Calculations on LiSi2N3 (space group Cmc21) (+2.25% shear strain between [100] and [001]) with PBEsol+D3 yield a calculated band gap of 5.16 eV. As measured, unstrained LiSi2N3 (Cmc21) has a band gap of 6.4 eV (powder).